First-principles data

Sr2Ag (space group Pnnm), at 2 GPa / DFT-r2SCAN / lowest optical phonon frequency at Γ (imaginary shown as negative) 36.65 cm-1
C3GeSi10 (space group R3m) / DFT-r2SCAN / electronic DOS in a window of about ±0.4 eV centered on the Fermi energy 0.119 states/eV per atom
hexagonal perovskite Ta4Ba5O15, -0.8% uniaxial strain along [1-100] / DFT-HSE06 / volume 14.3 Å^3/atom; vs experiment: unstrained Ta4Ba5O15 (P-3m1): volume = 14.29 Å³/atom (298 K, diffraction)
LuH2S2Cl (space group P21/m, No. 11) / MGGAC / average electron effective mass 0.73 m₀
NaYO2 (space group C2/m, No. 12) / DFT-r2SCAN / static dielectric constant κ 13.5
Ba3Mg3AsP2H3 (space group R3) / DFT-r2SCAN / lowest optical phonon frequency at Γ (imaginary shown as negative) 69.49 cm-1 / ε∞ (isotropic average) 6.912 / polarization-averaged long-wavelength refractive index 2.629 / extraordinary minus ordinary refractive index -0.062
Mo3SSe4Te (space group Cm, No. 8), -3.6% biaxial strain in the (100) plane / r2SCAN+D3(BJ) / d_max from Se to its first coordination shell 2.545 Å / (100) out-of-plane strain 3.356 %
TiGeO4 (space group I-4m2, No. 119), -1.2% biaxial strain in the (110) plane / SG4 / lowest optical phonon frequency at Γ (imaginary shown as negative) 181.0 cm-1 / ε∞ (isotropic average) 5.295 / polarization-averaged long-wavelength refractive index 2.301
L10 CuAu (space group P4/mmm, No. 123), -2.4% uniaxial strain along [001], other dimensions held / DFT-HSE06 / electronic DOS in a window of about ±0.2 eV centered on the Fermi energy 0.198 states/eV per atom
Hg3ZnS2Te2 (space group R3m, No. 160) / PET-MAD-S 1.6 (machine-learned potential) (remark: without LO-TO splitting) / highest-frequency Γ mode without LO–TO splitting 272 cm-1
SrMgCd5 (space group I-4m2) / PET-MAD-S 1.6 (machine-learned potential) / Hill shear modulus 20.40 GPa / VRH Young's modulus 53.27 GPa / stiffness matrix element C11 79.57 GPa / stiffness matrix element C12 33.22 GPa / stiffness matrix element C13 22.63 GPa / stiffness matrix element C33 95.33 GPa
ordered MnIn0.5Ga0.5 (space group P4/mmm, No. 123) / DFT-HSE06 (remark: doubtful) / lowest optical phonon frequency at Γ (imaginary shown as negative) 75.20 cm-1
Al2Ga4P3As3 (space group P-4m2, No. 115), +1.5% uniaxial strain along [100] / DFT-r2SCAN / calculated lowest direct band-gap energy E_dir 1.621 eV
B19 TiPd (space group Pmma) / rMS-RPBEl / volume 15.5 Å^3/atom; vs experiment: TiPd (Pm-3m): volume = 16.08 Å³/atom (diffraction)
InAl4Sb5 (space group I-4) / DFT-r2SCAN / hole eff. mass (directional harmonic avg.) 0.179 m₀
AlGaCu2Te4 (space group I-4, No. 82) / DFT-r2SCAN / enthalpy of formation -0.39 eV atom⁻¹
NaAsTe2 (space group R-3m, No. 166) / DFT (LDA) / average electron effective mass 0.11 m₀
Sc4CaSrO8 (space group F-43m, No. 216) / rigid-ion Morse (force field) / volume 14.0 Å^3/atom
Ni5Co (space group P-62m, No. 189) / HSE03 (remark: doubtful: the run may have ended in a false, metastable or unconverged electronic or spin state) / electronic DOS in a window of about ±0.2 eV centered on the Fermi energy 0.361 states/eV per atom / spin polarisation of the electronic states near the Fermi level -37.45 % / largest single-site spin moment (m_max) 2.279 Bohr magnetons
Al2ZnCr (space group I-4m2, No. 119) / PET-OMat-S (machine-learned potential) / Hill shear modulus 62.54 GPa / VRH Young's modulus 162.5 GPa / stiffness matrix element C11 191.6 GPa / stiffness matrix element C12 171.3 GPa / stiffness matrix element C13 63.21 GPa / stiffness matrix element C33 242.3 GPa
IrV2C (space group R3m, No. 160), +1% uniaxial strain along [11-20], other dimensions held / DFT-r2SCAN / lowest optical phonon frequency at Γ (imaginary shown as negative) 115.3 cm-1
PtSr2P (space group Amm2, No. 38) / PET-OMat-S (machine-learned potential) / enthalpy of formation -0.91 eV atom⁻¹
Pt3VSe2Te6 (space group P3m1) / rVV10 / enthalpy of formation -0.07 eV atom⁻¹
CuPt-ordered In0.5Al0.5P (space group R3m, No. 160), at 3 GPa / r2SCAN+rVV10 / volume 22.0 Å^3/atom
NbAlSr2O6 (space group Fm-3m, No. 225) / DD-r2SCANH / calculated lowest direct band-gap energy E_dir 5.484 eV
LiCu2BiS4 (space group I-42m), +0.75% biaxial strain in the (001) plane / r2SCAN+SOC / electronic DOS in a window of about ±0.2 eV centered on the Fermi energy 0.413 states/eV per atom / energy difference ΔE with respect to the unstrained lattice 0.266 meV atom⁻¹ / average of the two in-plane principal stresses (tension taken as positive) 0.389 GPa
ZnRu3 (space group P-6m2, No. 187) / DFT-r2SCAN (remark: doubtful: differences from other cells or methods may come from unequal k-meshes, smearings or other settings; without LO-TO splitting) / highest-frequency Γ mode without LO–TO splitting 280 cm-1
Rh3W (space group Pm-3m, No. 221) / PET-OMat-S (machine-learned potential) / lowest optical phonon frequency at Γ (imaginary shown as negative) 94.82 cm-1
Bi2CsF7 (space group Cmmm, No. 65) / HSE06+BSE / Eb (lowest direct exciton) 0.980 eV / photon energy of the first optically allowed exciton resonance 3.901 eV / 589 nm refractive index with excitonic contributions included 1.892
Co3V2 (space group I4/mmm, No. 139), at 16 GPa / AM05 / calculated band-gap energy 0.00 eV
HfSeH2 (space group R3m) / DFT-r2SCAN / ρ 9.063 g/cm^3 / average nearest-neighbor distance ⟨dNN⟩ 2.161 Å / a-axis length 3.467 Å / unit-cell parameter c 13.70 Å / average Se-site bond length (14 nearest neighbors) 2.868 Å
ZnK2MgH4F2 (space group I4/mmm, No. 139) / DFT-PBEsol (remark: doubtful) / static dielectric constant κ 11.7